| compound | symmetry | case | measured | theory | remark | result |
|---|---|---|---|---|---|---|
| LaCoGe2 | Cmcm | - | - | MS-PBEl | doubtful: it includes the strain energy of another functional's geometry | ΔH_f -0.7 eV atom⁻¹ |
| Li2AlGaTe4 | Pc | - | - | DFT-HSE06 | - | ρ_calc 4.306 g cm⁻³; average nearest-neighbor distance 2.657 Å; cell length a 7.434 Å; length of lattice vector b 8.999 Å; c 7.431 Å; angle β between the conventional lattice vectors a and c 105.5 ° |
| Ge2H12B2N2 | P2_1/c | at 2 GPa | - | r2SCAN+rVV10 | - | volume per atom 8 A^3/atom |
| K2BrI | P4/mmm | - | - | DFT-HSE06 | - | calculated smallest valence-to-conduction band gap at the same k-point 5.081 eV; harmonic mean of the directional hole effective masses 1.204 m0 |
| Cu2RhCo4Ni | P4/mmm | on the lattice of Ir2RhCo4Ni | - | vdW-DF-C09 | - | density of electronic states g(E) within roughly 0.2 eV on either side of the Fermi level 1.534 states/eV per atom; spin polarization around the Fermi energy -74.05 %; maximum spin magnetic moment on a single atom 1.665 Bohr magnetons |
| Cd2Mg6S5Te3 | P3m1 | +1% biaxial strain in the (0001) plane | - | TASK | - | CBM effective mass 0.40 m0 |
| NaInSb | P1 | - | - | PET-OMAD-S (machine-learned potential) | - | compression modulus 24 GPa |
| CaZrN2 | P4/mmm | P2/m order with 67% unlike pairs | - | DFT-HSE06 | doubtful: it includes the strain energy of another functional's geometry | energy difference ΔE with respect to the R-3m ordered configuration 296.2 meV per atom |
| C2H6Br5SeTa | Cmc2_1 | - | - | r2SCAN+D3(BJ) | - | calculated smallest valence-to-conduction band gap at the same k-point 2.262 eV |
| Hf2Nb2WC5 | R3m | R3m order with 10% unlike pairs | - | DFT-PBEsol | - | density of electronic states g(E) within roughly 0.4 eV on either side of the Fermi level 0.308 states/eV per atom; energy difference ΔE with respect to the R3m arrangement having 20% dissimilar-atom pairs 20.09 meV per atom |
| RbLiGeF6 | P312 | - | - | DFT-r2SCAN | - | volume per atom 15 A^3/atom |
| tetragonal strontium molybdate | - | at 12 GPa | - | DFT-HSE06 | - | CBM effective mass 2.63 m0 |
| BeCd3Se2Te2 | Pmm2 | - | - | PET-MAD-S 1.6 (machine-learned potential) | - | ΔH_f -0.6 eV atom⁻¹ |
| C8H6O4 | P-1 | at 1 GPa | C8H6O4 (P-1) at ambient pressure: volume = 9.85 Å³/atom (298 K, diffraction) | r2SCAN+rVV10 | - | volume per atom 9 A^3/atom |
| Ga6AlInAs7Sb | Cm | -1.5% uniaxial strain along [001] | - | PET-OMat-S (machine-learned potential) | - | elastic strain energy 1.560 meV per atom; applied uniaxial stress (σ > 0 for tension) -1.334 GPa |
| Be3Zn3S4Te2 | P3m1 | -0.75% biaxial strain in the (0001) plane | - | DFT-HSE06 | - | calculated smallest valence-to-conduction band gap at the same k-point 2.348 eV; elastic strain energy 1.144 meV per atom; avg. in-plane stress (+ = tension) -1.101 GPa |